Simulation summary

| formula | space group | case | functional | remark | highest phonon wavenumber at q = 0 (without LO–TO splitting) [cm-1] | measured |
|---|---|---|---|---|---|---|
| Mo-Au compound MoAu<sub>5</sub> | Cmmm, #65 | - | hybrid DFT (HSE06) | not the ground state; without LO-TO splitting | 166 | - |
| Ti-Pt compound Ti<sub>2</sub>Pt<sub>3</sub> | C2/m, #12 | - | hybrid DFT (HSE06) | without LO-TO splitting | 296 | - |
| scandium titanium telluride Sc<sub>2</sub>TiTe<sub>4</sub> | Cmmm, #65 | - | DFT (PBEsol) | without LO-TO splitting | 246 | - |
| Ba<sub>2</sub>AsPS<sub>6</sub> | R3, #146 | on the lattice of Ca2AsPS6 | HSE06+D3(BJ) | without LO-TO splitting | 659 | - |
| Ca3BN3 | P4/mmm | - | PET-MAD-S 1.6 (machine-learned potential) | without LO-TO splitting | 1657 | - |
| LiTiNO | P-6m2, #187 | - | MACE-MPA-0 (machine-learned potential) | without LO-TO splitting | 537 | - |
| gamma-molybdenum monocarbide | P-6m2, #187 | -1% biaxial strain in the (0001) plane | PET-OMAD-S (machine-learned potential) | without LO-TO splitting | 599 | - |
| ordered YSc<sub>0.5</sub>Ga<sub>0.5</sub>N<sub>2</sub> | Pmmm, #47 | - | DFT (PBEsol) | without LO-TO splitting | 627 | - |
| GaAl<sub>2</sub>B<sub>2</sub>N<sub>5</sub> | R3m, #160 | -2.25% biaxial strain in the (0001) plane | DFT (PBEsol) | without LO-TO splitting | 1196 | - |
| Ti-Ni-Cu compound Ti<sub>4</sub>NiCu | P4/mmm, #123 | - | DFT (PBEsol) | without LO-TO splitting | 315 | - |
| Hf-Ga compound HfGa<sub>2</sub> | Cmcm, #63 | - | PET-OMAD-S (machine-learned potential) | without LO-TO splitting | 221 | - |
| sodium silver antimonide Na<sub>3</sub>Ag<sub>3</sub>Sb<sub>2</sub> | R-3m, #166 | - | MACE-MPA-0 (machine-learned potential) | without LO-TO splitting | 196 | - |
| lithium tantalum oxide Li<sub>7</sub>TaO<sub>6</sub> | R3, #146 | - | DFT (r2SCAN) | without LO-TO splitting | 757 | - |
| zirconium titanium lead antimonide Zr<sub>2</sub>Ti<sub>2</sub>PbSb | I4mm, #107 | - | DFT (PBEsol) | without LO-TO splitting | 293 | - |
| Y-Hf-Cu compound Y<sub>3</sub>HfCu<sub>2</sub> | P4/mmm, #123 | - | PET-OMat-S (machine-learned potential) | without LO-TO splitting | 146 | - |
| magnesium titanate | Cmcm, #63 | on the lattice of MgSiO3 | MACE-MPA-0 (machine-learned potential) | without LO-TO splitting | 893 | unstrained MgTiO3 (R-3): highest zone-centre phonon 714 cm⁻¹ (powder, 293 K, Raman spectroscopy) |
| cubic zirconium nitride | - | - | AM05 | without LO-TO splitting | 498 | - |
| titanium iron phosphide Ti<sub>2</sub>Fe<sub>3</sub>P<sub>2</sub> | R3m, #160 | on the lattice of Ti2Ru3P2 | PET-OMat-S (machine-learned potential) | without LO-TO splitting | 262 | - |
| magnesium chromium chloride MgCrCl<sub>6</sub> | R-3, #148 | - | hybrid DFT (HSE06) | without LO-TO splitting | 321 | - |
| Ti-Sn compound Ti<sub>2</sub>Sn | I4/mmm, #139 | - | hybrid DFT (HSE06) | without LO-TO splitting | 282 | - |
| BaYPt2 | P4/mmm | - | PET-MAD-S 1.6 (machine-learned potential) | without LO-TO splitting | 173 | - |
| LiBSnO4 | I-4 | - | DFT (PBEsol) | without LO-TO splitting | 916 | - |
| lanthanum palladium silicide La<sub>2</sub>PdSi<sub>3</sub> | Pmm2, #25 | +3% biaxial strain in the (001) plane, other dimensions held | DFT (PBEsol) | without LO-TO splitting | 377 | - |
| tin germanide SnGe<sub>5</sub> | P-4m2, #115 | - | DFT (r2SCAN) | without LO-TO splitting | 280 | - |
| Ti<sub>3</sub>Mo<sub>3</sub>Ge<sub>2</sub>Si | P-62m, #189 | +1% uniaxial strain along [0001] | hybrid DFT (HSE06) | without LO-TO splitting | 448 | - |
| SnGe6Si | P3m1 | - | GFN1-xTB (tight binding) | without LO-TO splitting | 310 | - |
| Mg-Ir compound MgIr<sub>3</sub> | Imm2, #44 | at 3 GPa | PET-OMat-S (machine-learned potential) | without LO-TO splitting | 347 | - |
| two-layer pseudowollastonite (calcium metasilicate) | C2/c, #15 | +2% biaxial strain in the (001) plane | DFT (r2SCAN) | without LO-TO splitting | 1165 | - |
| ordered AlP<sub>0.25</sub>Sb<sub>0.75</sub> | R3m, #160 | - | PET-OMAD-S (machine-learned potential) | without LO-TO splitting | 409 | - |
| Mo-Pd compound MoPd | Pmma, #51 | - | DFT (PBEsol) | without LO-TO splitting | 220 | - |
| ordered Cd<sub>0.4</sub>Zn<sub>0.6</sub>S<sub>0.4</sub>Te<sub>0.6</sub> | R3m, #160 | +1.6% biaxial strain in the (0001) plane | DFT (PBEsol) | without LO-TO splitting | 308 | - |
| YRuIr | Imma | -1.5% biaxial strain in the (001) plane | DFT (PBEsol) | without LO-TO splitting | 253 | - |